Simulation summary

AgAuO2 (P21/c) / DFT (r2SCAN) / volume: 14 Å³ per atom
double perovskite Sr2CaUO6 / DFT (r2SCAN) / volume: 15 Å³ per atom
In3GaP4 (P-43m) / r²SCAN+rVV10 / volume: 24 Å³ per atom
Cu2CdSiTeS3 (Cm) / DFT (r2SCAN) / volume: 21 Å³ per atom
AlTeI (P21/c) / DFT (r2SCAN) / volume: 38 Å³ per atom
L10 PdZn (P4/mmm) / r²SCAN+rVV10 / volume: 14 Å³ per atom [observed: volume = 14.06 Å³/atom (diffraction)]
ZnBeSn2N4 (I-4) / DFT (r2SCAN) / volume: 12 Å³ per atom
Cr2Rh3 (Cmcm) / DFT (r2SCAN) / volume: 14 Å³ per atom